DFT results

DFT-r2SCAN predicts that orthorhombic BeGeN2 (Pna21, #33) has a G-modulus of 157 GPa and an elastic modulus (E) of 377 GPa. r²SCAN+U, with HSE06's ε∞ gives triclinic MgNiP2O7 (P1, #1) a g_33,max of 95.4 mV m/N and a maximum electromechanical coupling coefficient k_t² of 5.1 %. DFT-r2SCAN gives rhombohedral AgBe3AlO5 (R3m, #160) a bulk modulus of 202 GPa. r²SCAN+rVV10 gives YThBi3Te (P4/nmm) (no spin) a V/N of 31 A^3/atom. DFT-r2SCAN gives a monoclinic GeSeS(001) slab (P21/c, #14) a surface formation energy of 0.0 J/m2. DFT-r2SCAN predicts that orthorhombic AcGaN2 (P212121, #19) has an ion-clamped dielectric constant of 7.30, a lowest zone-center optical phonon frequency of 32 cm^-1, a highest zone-centre phonon wavenumber with the longitudinal-optical (LO) correction of 634 cm^-1 and a mean wavenumber of the polar vibrational modes of 185 cm^-1. r²SCAN+rVV10 predicts that CsSbAs (I-4) has a bulk modulus of 12 GPa. time-dependent r²SCAN predicts that orthorhombic Mo5B6 (Cmmm, #65) has a main peak position of the TDDFT energy-loss function of 26.1 eV. DFT-r2SCAN predicts that rhombohedral Hf3ZrC2 (R-3m, #166) has an enthalpy of formation of -0.7 eV per atom. r²SCAN+rVV10 predicts that cubic SnO2 (I-43m, #217) has a V/N of 28 A^3/atom. When SnO2 (P42/mnm) is measured, the volume is 11.91 Å³/atom (diffraction). DFT-HSE06 predicts that tetragonal NaYCu2O4 (I4/mmm, #139) (remark: or more, without spin-orbit coupling) has a HSE06-calculated hole mass m_h along the highest-mass direction of 50 m₀. DFT-HSE06 gives ZnGa2O4 spinel (temperature: 300) a phonon thermal conductivity along c at 300 K from Boltzmann transport calculations with the HSE06 hybrid functional of 23.33 W/(m·K). As measured, it has a thermal conductivity of 22.9 W/(m K) (single crystal, 295 K, 2-omega method).